| Compound | Method | C12 [GPa] | C44 [GPa] | Largest single-site spin moment (m_max) [Bohr magnetons] | ν_VRH | Longitudinal sound velocity vl (polycrystalline) [km/s] | S-wave velocity of the polycrystalline material [km/s] | experimental value |
|---|---|---|---|---|---|---|---|---|
| fcc Co | RPBE | 152.8 | 132.2 | 1.688 | 0.289 | 5.972 | 3.251 | C12 160 GPa (298 K), C44 92 GPa (298 K), Poisson's ratio 0.337 (β (fcc), 298 K); Co (P63/mmc): transverse speed of sound 3.1 km/s (293 K); Co (cubic close-packed (fcc), nanocrystalline, Fm-3m): ordered moment 1.8 μB (film, 21.6 nm, for Co, 300 K, SQUID magnetometry); Co (hcp, P63/mmc): longitudinal speed of sound 5730 m/s, or 5.73 km/s (293 K) |